Calculated properties

Ag4 F13 Ga2 Mg2 O1 [Pm], middle pair; PBE0; calculated maximum bandgap in the neighbourhood of the Fermi energy 1.812 eV; calculated ε(lowest unoccupied) − ε(highest occupied) 1.612 eV; net spin magnetisation per cell 2 μ_B; maximum local spin moment 0.507 μ_B
Mg1 Pb2 Sn1 Te4 [P2/m], neutral interstitial Li atom, 32-atom cell; hybrid DFT (HSE06); calculated maximum bandgap in the neighbourhood of the Fermi energy 0.494 eV; calculated ε(lowest unoccupied) − ε(highest occupied) 0.000 eV
InGa3N4 [Pmm2], neutral Ga-on-In antisite, 32-atom cell; hybrid DFT (HSE06); calculated maximum bandgap in the neighbourhood of the Fermi energy 2.151 eV; calculated ε(lowest unoccupied) − ε(highest occupied) 2.151 eV [lab value: In0.25Ga0.75N (alloy, wurtzite, P63mc): band gap = 2.71 eV (film, spectroscopic ellipsometry)]
Ag1 Cs1 Mg1 S2 [Cmme], neutral antisite S on the Ag sublattice, 30-atom cell; DFT (PBEsol) (remark: doubtful: the moment doesn't fit the electron count, so bands are partly filled on this k-mesh); calculated maximum bandgap in the neighbourhood of the Fermi energy 2.029 eV; calculated ε(lowest unoccupied) − ε(highest occupied) 0.000 eV
Al3 As2 Cu1 Se2 [P-4m2]; evGW0@r²SCAN; calculated maximum bandgap in the neighbourhood of the Fermi energy 1.605 eV; calculated ε(lowest unoccupied) − ε(highest occupied) 1.605 eV
Ga2 Se1 Te2 [Cc]; r²SCAN+D3(BJ)-ATM; calculated maximum bandgap in the neighbourhood of the Fermi energy 1.515 eV; calculated ε(lowest unoccupied) − ε(highest occupied) 1.515 eV [lab value: Ga2 Se1 Te2 (defect zincblende with ordered vacancy planes, F-43m): band gap = 1.22 eV (optical transmission and reflectance)]
Al8 N1 P7 [P-4m2]; evGW0@r²SCAN; calculated maximum bandgap in the neighbourhood of the Fermi energy 1.801 eV; calculated ε(lowest unoccupied) − ε(highest occupied) 1.801 eV
cubic perovskite SrSiO₃, Si-site Ir, 12.5% Ir; DD-r²SCANH (remark: doubtful: the cells may be in different spin or electronic states, so their differences needn't come from the stated change); calculated maximum bandgap in the neighbourhood of the Fermi energy 2.731 eV; calculated ε(lowest unoccupied) − ε(highest occupied) 2.327 eV; maximum local spin moment 0.643 μ_B
Ca2Al2Se5 [P-3m1], neutral Se interstitial, 36-atom cell; HSE06+D3(BJ); calculated maximum bandgap in the neighbourhood of the Fermi energy 1.793 eV; calculated ε(lowest unoccupied) − ε(highest occupied) 1.793 eV
Al4 In2 P1 Sb5 [P1], neutral antisite In on the Al sublattice (site 4 of 4), 24-atom cell; BEEF-vdW; calculated maximum bandgap in the neighbourhood of the Fermi energy 0.436 eV; calculated ε(lowest unoccupied) − ε(highest occupied) 0.436 eV
Th2S3-type Ti₂O₃ [Pnma], Ti-site Hf (site 2 of 2), 1 in 16; HISS; calculated maximum bandgap in the neighbourhood of the Fermi energy 0.995 eV; calculated ε(lowest unoccupied) − ε(highest occupied) 0.995 eV [lab value: undoped Ti2O3 (phase not stated): band gap = 0.2 eV (semiconducting phase below 390 K)]
GaAl7Sb8 [P3m1], In substituting for Al (site 3 of 7), 1 in 21; hybrid DFT (HSE06); calculated maximum bandgap in the neighbourhood of the Fermi energy 1.154 eV; calculated ε(lowest unoccupied) − ε(highest occupied) 1.154 eV
Au2 Ba1 O2 [I4₁/amd], neutral O vacancy defect, 30-atom cell; DFT (PBEsol); calculated maximum bandgap in the neighbourhood of the Fermi energy 1.344 eV; calculated ε(lowest unoccupied) − ε(highest occupied) 1.344 eV
Cr1 H5 Rb2 [P4/mmm], Cr-site Ni, 1 in 4; hybrid DFT (HSE06) (remark: not the ground state); calculated maximum bandgap in the neighbourhood of the Fermi energy 2.892 eV; calculated ε(lowest unoccupied) − ε(highest occupied) 2.892 eV; net spin magnetisation per cell 10 μ_B; maximum local spin moment 2.505 μ_B
Mo1 Se7 Te1 W3 [Pm], Se-site Cl (site 5 of 7), 1 in 28; SG4; calculated maximum bandgap in the neighbourhood of the Fermi energy 0.851 eV; calculated ε(lowest unoccupied) − ε(highest occupied) 0.000 eV
H6 K2 Na1 Rh1 [P-3m1], neutral K vacancy defect, 30-atom cell; MS-PBEl; calculated maximum bandgap in the neighbourhood of the Fermi energy 3.186 eV; calculated ε(lowest unoccupied) − ε(highest occupied) 0.000 eV